Simulation summary

LDA gives AuCuSn2 (space group Pmma) a density of electronic states g(E) within roughly 0.2 eV on either side of the Fermi level of 0.337 states/eV per atom.
r²SCAN predicts that rhombohedral GaBSb2 (space group R3m) (on the lattice of InBSb2) has an average nearest-neighbor distance ⟨dNN⟩ of 2.477 Å and an average distance from the Ga site to its 4 nearest neighbors of 2.678 Å.
rev-vdW-DF2 gives orthorhombic ordered In0.5Ga0.5Se0.25Te0.75 (space group Fmm2) a computed band-gap energy of 0.00 eV.
PBE gives a two-dimensional (2D) nanosheet of MoSeTe a mh* (harmonic average over directions) of 0.662 m0.
PBE predicts that orthorhombic MnFePtNi (space group Pmm2) (+2% biaxial strain in the (010) plane) (remark: doubtful) has a longest Ni–X distance (X = first-shell neighbor) of 2.817 Å and a strain perpendicular to the (010) plane of -2.463 %.
PBE predicts that rhombohedral CoNi2TeO6 (space group R3) (+3% shear strain between [11-20] and [0001]) has a largest local magnetic moment (spin contribution) of 2.541 Bohr magnetons and a τ_shear of 1.805 GPa.
r2SCAN+SOC predicts that cubic Pb2SnTiO6 (space group Fm-3m) (at 3 GPa) has a volume per atom of 12.6 Å³/atom.
PBEsol gives monoclinic ordered MgS0.75Te0.25 (space group Pm) (+1.5% uniaxial strain along [010]) (remark: doubtful) a mh* (harmonic average over directions) of 0.712 m0.
Measurements on AlN (P63mc) find a volume of 10.43 Å³/atom (diffraction). r2SCAN+SOC gives cubic AlN (space group Fm-3m) a volume per atom of 8.2 Å³/atom.
PET-MAD-S 1.6 (machine-learned potential) predicts that trigonal ordered Si0.5Sn0.5 (space group P3m1) has a G_Hill of 31.70 GPa, an aggregate Young's modulus Y (VRH) of 80.50 GPa, a C11 of 104.0 GPa, a C12 of 42.34 GPa, a C13 of 26.64 GPa and a C33 of 124.9 GPa.
rigid-ion Morse (force field) gives alpha-quartz GeO2 (space group P3_221) (-1.2% biaxial strain in the (0001) plane) an E_strain of 0.592 meV atom⁻¹ and a mean biaxial stress (tension positive) of -0.485 GPa.
HSE06@PBE predicts that a two-dimensional (2D) nanosheet of ordered GaTe0.5Se0.5 (-1% uniaxial strain in its plane, at right angles to a shortest lattice vector) (remark: doubtful) has an ionisation energy of 5.76 eV.
PBE gives Ga3N2As (space group Imm2) a density of electronic states g(E) within roughly 0.2 eV on either side of the Fermi level of 0.048 states/eV per atom.
optB88-vdW predicts that tetragonal ordered SrZr0.5Ti0.5O3 (space group I4/m) (remark: doubtful: it includes the strain energy of another functional's geometry) has a formation energy from the elements of -3.57 eV/atom.
LDA gives cubic ordered Zr0.75Ti0.25C (space group Pm-3m) (remark: doubtful: it includes the strain energy of another functional's geometry) a formation energy from the elements of -0.86 eV/atom.
PBE gives rhombohedral ordered MgTi0.5Zr0.5O3 (space group R3) a mh* (harmonic average over directions) of 2.724 m0.